Computed values

- K2TlAgH4 in Imm2: r2SCAN ΔE_f -0.12 eV atom⁻¹
- Cu2SiSe4 in I-42m, No. 121: r2SCAN+SOC (remark: doubtful: it includes the strain energy of another functional's geometry) ΔE_f -0.29 eV atom⁻¹
- Al2Ag2La in I4/mmm, No. 139: SOGGA (remark: doubtful: it includes the strain energy of another functional's geometry) ΔE_f -0.33 eV atom⁻¹
- CsRhSe2 in P-3m1: vdW-DF2 ΔE_f -0.70 eV atom⁻¹
- TiLi2Cs2Se4 in C222, No. 21: PBEsol ΔE_f -1.29 eV atom⁻¹
- SnCu2Ca2 in C2/c, No. 15: HSE06 (remark: doubtful: it includes the strain energy of another functional's geometry) ΔE_f -0.39 eV atom⁻¹
- Ga2InP2Sb in Imm2, No. 44: HSE06 ΔE_f -0.30 eV atom⁻¹
- K2RbI3 in P-3m1, No. 164: WC (remark: doubtful: it includes the strain energy of another functional's geometry) ΔE_f -1.77 eV atom⁻¹
- KAg2SbSe4 in I-42m: HSE06 ΔE_f -0.46 eV atom⁻¹
- Cd6S2SeTe3 in Cm: rSCAN (remark: doubtful: it includes the strain energy of another functional's geometry) ΔE_f -0.64 eV atom⁻¹
- Pt4WMo in Pmmn, No. 59: PET-OMat-S (machine-learned potential) ΔE_f -0.36 eV atom⁻¹
- Al2GaNiRh2Ti3 in Amm2, No. 38: r2SCAN+rVV10 (remark: doubtful: it includes the strain energy of another functional's geometry) ΔE_f -0.76 eV atom⁻¹
- Sn2V5TiO2 in Amm2, No. 38: optPBE-vdW (remark: doubtful: it includes the strain energy of another functional's geometry) ΔE_f -0.83 eV atom⁻¹
- VTa4Si in Amm2, No. 38: PET-OMat-S (machine-learned potential) ΔE_f -0.14 eV atom⁻¹
- Au4C6Se3S3 in P1: r2SCAN (remark: doubtful: it includes the strain energy of another functional's geometry) ΔE_f 0.12 eV atom⁻¹
- ZrSeTe in P63mc, No. 186, 2D form, 1L nanosheet: r2SCAN+D3(BJ) ΔE_f -1.22 eV atom⁻¹
- Al4GaInSbAs5 in Cm, No. 8: PBEsol ΔE_f -0.29 eV atom⁻¹
- Pt3S2Te3Se, 2D form: LDA (remark: doubtful: it includes the strain energy of another functional's geometry) ΔE_f -0.31 eV atom⁻¹
- NbRb3Se2Te2 in Fmm2, No. 42: HSE06 ΔE_f -1.08 eV atom⁻¹
- BaPt2Sb2 in C2/m: r2SCAN+rVV10+SOC (remark: doubtful: it includes the strain energy of another functional's geometry) ΔE_f -0.86 eV atom⁻¹
- YInCu2Sn2S6 in C2: PBEsol ΔE_f -0.76 eV atom⁻¹
- InZn2Sc3 in P4/mmm, No. 123: r2SCAN ΔE_f -0.47 eV atom⁻¹
- cadmium hafnate (CdHfO3) in Pnma, No. 62: SevenNet-0 (machine-learned potential) ΔE_f -2.56 eV atom⁻¹
- HfTiO4 in P2/c: SevenNet-0 (machine-learned potential) (remark: doubtful: the cells may differ in a second way, such as a distortion that only some of them made, so their differences needn't come from the stated change) ΔE_f -3.32 eV atom⁻¹ [experimental value: HfTiO4 (orthorhombic alpha-PbO2 type, disordered, Pbcn): formation enthalpy = -2034 kJ/mol (powder, 298 K, oxide-melt solution calorimetry with tabulated oxide enthalpies)]
- Cu2TlAlS4 in I-4: r2SCAN ΔE_f -0.64 eV atom⁻¹
- Au2Rh2Sr4CN in I4/mmm, No. 139: SCAN (remark: doubtful: it includes the strain energy of another functional's geometry) ΔE_f -0.67 eV atom⁻¹
- Sn3Ga3Ag2 in C222, No. 21: PBEsol ΔE_f 0.06 eV atom⁻¹
- SnRuSe in P21/c, No. 14: r2SCAN+SOC (remark: doubtful: it includes the strain energy of another functional's geometry) ΔE_f -0.26 eV atom⁻¹
- CoMn2O6 in P-31m, No. 162, 2D form, 1L nanosheet: r2SCAN+D3(BJ) ΔE_f -1.60 eV atom⁻¹
- ZrNi2Sn in P63/mmc: GAM (remark: doubtful: it includes the strain energy of another functional's geometry) ΔE_f -0.47 eV atom⁻¹
- Pb2SnTeO4Br2 in Amm2, No. 38: MS2 (remark: doubtful: it includes the strain energy of another functional's geometry) ΔE_f -1.26 eV atom⁻¹
- Ru3V in P63/mmc, No. 194: PBEsol ΔE_f -0.11 eV atom⁻¹